DFT results

TaNbO5 in C2/m, no. 12, at 2 GPa by GLLB-SC => calculated smallest direct gap 4.077 eV
MgGa2S2Se2 in C2, no. 5, +0.75% (001) biaxial strain by DFT (PBEsol) => mean electron effective mass 0.21 m_e
Zn3In2S6 in P3m1 by HSE06 hybrid DFT => calculated band gap 0.71 eV; vs experiment: band gap 2.8 eV (optical absorption)
SrO in P4/nmm, no. 129 by r2SCAN meta-GGA => calculated smallest direct gap 3.929 eV; vs experiment: SrO (Fm-3m): smallest direct gap 5.79 eV (at X, at an unstated temperature, by optical measurements, on a single crystal)
Mg2HfGeO6 in R3, no. 146, +0.75% (0001) biaxial strain by HSE06@PBE => calculated smallest direct gap 5.317 eV
K3SbO3 in I-43m, no. 217 by DFT (PBEsol) => calculated smallest direct gap 3.067 eV
MoSeTe in P-6m2, no. 187 by SevenNet-l3i5+D3(BJ) (machine-learned potential) => elastic constant C44 6.47 GPa
SrTiPt2Ga2 in Imm2 by DFT-LDA (remark: doubtful: it includes the strain energy of another functional's geometry) => formation energy -0.62 eV/atom
MoVS3Se in P3m1, no. 156, -3.6% (0001) biaxial strain by WC => density of states within about 0.2 eV of the Fermi level 0.510 states/eV per atom, largest spin moment on one atom 0.001 μB
ordered Hf0.5Zr0.5N in P4mm, no. 99 by DFT (PBEsol) => density of states within about 0.4 eV of the Fermi level 0.305 states/eV per atom
ordered Al0.75In0.25N in Pm-3m, no. 221 by PET-OMAD-S (machine-learned potential) => volume 9.6 Å³/atom
MnZn4 in Im-3m, no. 229, uniaxially strained by -1% along [001] by DFT (PBEsol) (remark: not the ground state) => net magnetic moment 0.00 μB/atom
YScAl2N4 in C2/m, no. 12 by DFT (PBEsol) => bulk modulus 204 GPa
ordered InP0.5Sb0.5 in R3m, no. 160, at 1 GPa by PET-OMat-S (machine-learned potential) => volume 30.7 Å³/atom
CsLuAg8Sb4 in C2/m, no. 12 by PET-OMAD-S (machine-learned potential) => shear modulus (Hill average) 15.57 GPa, Young's modulus (Hill average) 42.67 GPa
ReB2 in P63/mmc, at 8 GPa by DFT (PBE) => density of states within about 0.4 eV of the Fermi level 0.350 states/eV per atom